How well do first-principles methods describe La4Si2O7S3 (I41/amd)?

Volume. Calculations give 16.68 Å³/atom with r2SCAN meta-GGA. In the lab it is 16.44 Å³/atom (diffraction).

Density. Calculations give 5.1 g/cm³ with r2SCAN meta-GGA. In the lab it is 5.18 g/cm³ (tetragonal, single crystal, calculated from X-ray cell).